Simulation summary

NbPt3 in P21/m
functional: SG4
average volume per atom: 15 Å³ per atom
lab value: volume 15.35 Å³/atom (diffraction)

AlGa3P2As2 in Cm, at 2 GPa
functional: GGA-PBEsol
average volume per atom: 21 Å³ per atom